Task: estimate the SevenNet-l3i5 (machine-learned potential) result for CdO (Fm-3m).
Answer: arithmetic mean of the Voigt and Reuss shear moduli 41.89 GPa, VRH Young's modulus 113.2 GPa, elastic stiffness coefficient c11 178.4 GPa, elastic stiffness coefficient c12 100.8 GPa, elastic stiffness coefficient c44 44.08 GPa and ν_VRH 0.351

Task: estimate the HSE06 result for Au₂ZnSnS₄ (I-42m).
Answer: calculated direct band gap 0.275 eV

In the lab, GeO2 (rutile-type, P42/mnm) shows a highest zone-centre phonon of 873 cm⁻¹ (300 K, micro-Raman spectroscopy).
Task: estimate the PBEsol result for ideal beta-cristobalite GeO₂ (Fd-3m) (remark: without LO-TO splitting).
Answer: maximum zone-center phonon frequency (no LO-TO splitting) 1084 1/cm

As measured, TiC (Fm-3m) at ambient pressure has a volume of 10.13 Å³/atom (diffraction).
Task: estimate the r2SCAN result for rock-salt TiC (Fm-3m) (at 6 GPa).
Answer: cell volume per atom 9.9 Å³/atom

Q: What does PBEsol give for NbMnFe₄ (P-6m2)?
A: The density of states within about 0.4 eV of the Fermi energy is 1.100 states/eV per atom, the spin polarization near the Fermi level is 2.74 % and the highest spin moment of any atom is 3.301 μB.

Task: estimate the PET-OMAD-S+D3(BJ) (machine-learned potential) result for SbGaSe2Te (R3m).
Answer: enthalpy of formation -0.26 eV atom⁻¹

Q: What does r2SCAN give for ZrBeSi (P6₃/mmc) (biaxial ε_∥ = +0.75%, (10-10) plane)?
A: The E_strain is 1.517 meV/atom and the direction-averaged in-plane stress σ_ip (positive for tension) is 2.303 GPa.

Q: What does PBEsol give for LiNa₂CuTe₂ (P-6m2) (remark: without LO-TO splitting)?
A: The maximum zone-center phonon frequency (no LO-TO splitting) is 435 1/cm.

Q: What does PBEsol give for MnFePtCo₅ (Pmmm) (uniaxially strained by -3.6% along [001])?
A: The highest spin moment of any atom is 2.495 μB and the axial stress under uniaxial loading (tensile positive) is -12.05 GPa.

Q: What does r2SCAN give for rutile SnO₂ (biaxial ε_∥ = +1.5%, (110) plane)?
A: The harmonic average of the effective mass of holes over crystal directions is 1.462 m_0, the E_strain is 8.385 meV/atom and the direction-averaged in-plane stress σ_ip (positive for tension) is 7.598 GPa.

Task: estimate the PBE+D3(BJ) result for ordered TaSe₁.₇₅S₀.₂₅ (Cm).
Answer: cell volume per atom 21.2 Å³/atom

Q: What does HSE03 give for MnZnOS (P3m1)?
A: The magnetic moment per atom is 1.25 μ_B/atom.